At the r2SCAN meta-GGA level, Mn2CoZn (space group P4_2/mnm) shows a calculated energy gap of 0.0 eV. At the r2SCAN meta-GGA level, Ba3La2Sb4 (space group P-1) shows a crystal density of 5.66 g/cm³, an energy above the convex hull of competing phases of 31 meV per atom and a cohesive energy of the solid of 4.08 eV atom⁻¹. At the r2SCAN meta-GGA level, CuSi2N3 (space group Cmc2_1) shows an atomic volume of 10 Å^3/atom. At the r2SCAN meta-GGA level, Ca3AlAs3 (space group P6_3/m) shows a shear modulus G of 25 GPa and a Young modulus of 62 GPa. At the r2SCAN meta-GGA level, ZrNb2O5 (space group P-1) shows a formation energy per atom of -2.9 eV atom⁻¹. At the r2SCAN meta-GGA level, V2W2O9 (space group R-3c) shows a shear modulus G of 104 GPa and a Young modulus of 267 GPa. According to r2SCAN meta-GGA, LuFeAl2 (space group Cmcm) has a formation energy per atom of -0.3 eV atom⁻¹. At the r2SCAN+U level, CuFeO2 (space group P3m1) shows a highest magnetic moment on any atom of 3.54 Bohr magnetons, a μ_0M_s of 0.00 T and a ferromagnetic stabilization energy relative to the lowest competing magnetic order of -115.1 meV per magnetic atom. When CuFeO2 (delafosite, R-3m) is measured, the ordered moment is 4.4 μB (for Fe). When CuFeO2 (delafossite, rhombohedral, R-3m) is measured, the saturation moment per atom is 1.25 μB (powder, in a saturating field, 8 K, pulsed-field magnetization).